First-principles data

optB88-vdW run on HfSeTe in P-3m1 finished: cell volume per atom = 28.6 A^3/atom
DFT (r2SCAN) run on NaInSe2 in P-3m1, -2% biaxial strain in the (0001) plane finished: cell volume per atom = 23.5 A^3/atom [observed: unstrained NaInSe2 (R-3m): volume 23.79 Å³/atom (diffraction)]
DFT (r2SCAN) run on LaYPtRh in Amm2 finished: cell volume per atom = 23.0 A^3/atom
DFT (LDA) run on GaAlPBi in Pmm2 finished: cell volume per atom = 24.9 A^3/atom
hybrid DFT (HSE06) run on GeSiC in P3m1 finished: cell volume per atom = 14.0 A^3/atom
rVV10 run on PtGeS2Se in C2/m finished: cell volume per atom = 23.3 A^3/atom
hybrid DFT (HSE06) run on HfPdCuIn in F-43m, +3% (110) biaxial strain finished: cell volume per atom = 17.6 A^3/atom
SevenNet-0 (machine-learned potential) run on CaPdO3 in P6322 finished: cell volume per atom = 13.9 A^3/atom
PET-MAD-S 1.6 (machine-learned potential) run on YAl2GaN4 in Pmm2 finished: cell volume per atom = 12.3 A^3/atom
hybrid DFT (HSE06) run on KLiPdO2 in C2/m finished: cell volume per atom = 16.2 A^3/atom
hybrid DFT (HSE06) run on CuAl2-type CuIn2 in I4/mcm finished: cell volume per atom = 19.9 A^3/atom
PET-OMAD-S (machine-learned potential) run on SeO2 in Ama2 finished: cell volume per atom = 14.8 A^3/atom [observed: SeO2 (P42/mbc): volume 14.58 Å³/atom (139 K, diffraction)]
Tersoff (force field) run on SiGe in Fmmm (remark: doubtful: it relaxed to a cell whose proportions differ from the given one's by over 8%) finished: cell volume per atom = 22.6 A^3/atom
DFT (r2SCAN) run on SnSTe in I212121, -3% uniaxial strain along [100] finished: cell volume per atom = 34.8 A^3/atom
r2SCAN+D3(BJ) run on RbInSbH in P3m1 finished: cell volume per atom = 29.1 A^3/atom
DFT (r2SCAN) run on CdMg3STe3 in R3m finished: cell volume per atom = 31.1 A^3/atom
MACE-MPA-0 (machine-learned potential) run on MgPb2Sn2S5 in Imm2 finished: cell volume per atom = 24.6 A^3/atom
DFT (r2SCAN) run on TeO2 in Fdd2, +2% biaxial strain in the (001) plane finished: cell volume per atom = 16.3 A^3/atom [observed: unstrained TeO2 (P41212): volume 14.66 Å³/atom (diffraction)]
DFT (PBEsol) run on Ag3PSe4 in Pmn21 finished: cell volume per atom = 23.3 A^3/atom
DFT (r2SCAN) run on NaAgYInI6 in R3, -2% (0001) biaxial strain finished: cell volume per atom = 39.3 A^3/atom
hybrid DFT (HSE06) run on HfSn3Zr4P2 in Fmmm finished: cell volume per atom = 24.3 A^3/atom
PET-OMat-S (machine-learned potential) run on InGa2Al3As4Sb2 in Cm finished: cell volume per atom = 26.7 A^3/atom
DFT (r2SCAN) run on Ta2WTiC4 in Cmmm finished: cell volume per atom = 10.7 A^3/atom
DFT (LDA) run on Tl2BiOF5 in I4mm finished: cell volume per atom = 17.8 A^3/atom
DFT (r2SCAN) run on TlCdRhCl6 in P312, -0.5% (10-10) biaxial strain finished: cell volume per atom = 28.4 A^3/atom
PET-OMAD-S (machine-learned potential) run on Ir3Si in I4/mcm finished: cell volume per atom = 13.6 A^3/atom
hybrid DFT (HSE06) run on ScSnTe in P4/nmm, -1% (001) biaxial strain finished: cell volume per atom = 24.7 A^3/atom
DFT (LDA) run on CaMg5P4 in P-3m1 finished: cell volume per atom = 19.5 A^3/atom
DFT (r2SCAN) run on ScCuTe2 in P-421m finished: cell volume per atom = 25.2 A^3/atom
DFT (r2SCAN) run on Ti2Pd2InGa in P-6m2 finished: cell volume per atom = 16.2 A^3/atom
r2SCAN+D3(BJ)-ATM run on Sc3PtZn2 in P-3m1 finished: cell volume per atom = 17.8 A^3/atom
PET-OMAD-S (machine-learned potential) run on SrHg2 in Cmmm (remark: doubtful: the cell's symmetry or starting geometry may have kept it from a lower structure) finished: cell volume per atom = 27.3 A^3/atom [observed: SrHg2 (P6/mmm): volume 27.13 Å³/atom (diffraction)]